- Lu4CO2Se2 [R-3m]: rev-vdW-DF2 ΔE_f -2.31 eV/atom
- cubic pyrochlore silver antimonate: DFT (r2SCAN) V/N 13.6 Å³ per atom [experimental value: volume = 13.44 Å³/atom (298 K, diffraction)]